First-principles data

HfPtS2Se2 [Pm] by r²SCAN+D3(BJ) → volume 21.8 Å^3/atom
ilmenite-type zinc tin trioxide(0001) [R-3], 4.7-Å-thick slab by GGA-PBEsol → E_vac − E_VBM 6.77 eV
1T-stannic sulfide, two-dimensional crystal, layer count 5 by PBE+D3(BJ) → calculated energy band gap 1.35 eV; vs measured: SnS2 (P-3m1): band gap 2.27 eV (monolayer)
NbTaAsP [Imm2] by PET-MAD-S 1.6 (machine-learned potential) → lowest zone-center optical phonon frequency (negative if imaginary) 133.5 cm^-1
lithium bisulfide [Pmc2_1], P_{S} defect (site 1 of 2), 1-in-8 replacement by GGA-PBEsol → total magnetic moment per cell 1 μ_B, highest spin moment of any atom 0.284 μ_B
InAlP2 (indium aluminum phosphide) [Pmc2_1], neutral V_{Al} defect, 32-atom supercell, elemental reference states by PET-OMAD-S (machine-learned potential) → energy of formation 4.93 eV
beta-disilver telluride by GGA-PBEsol → a 7.834 Å, b lattice parameter 4.400 Å, cell parameter along the c axis 8.981 Å; vs measured: a = 8.162, b = 4.467, c = 8.973 Å (monoclinic beta phase, P21/c setting, on the paper's own axes)
Si5GeSn4 [R3m] by GGA-PBEsol → enthalpy of formation 0.12 eV per atom
Ga2SeS [P-6m2], Ge substituting for Ga (next to 1 Ga and 3 Se), 1 in 16 by BLYP+D3 (remark: doubtful: it includes the strain energy of another functional's geometry) → substitution energy E_sub 1.62 eV
GST-124 [R3m] by r²SCAN+rVV10 → volume 31.3 Å^3/atom
HfO2 [P42/nmc], (100) surface, 7.2 Å film by GGA-PBEsol → E_vac − E_VBM 5.96 eV
Mo2W2S5Te3 [Cm], two-dimensional crystal, layer count 2 by GGA-PBE (remark: doubtful) → E_vac − E_VBM 4.24 eV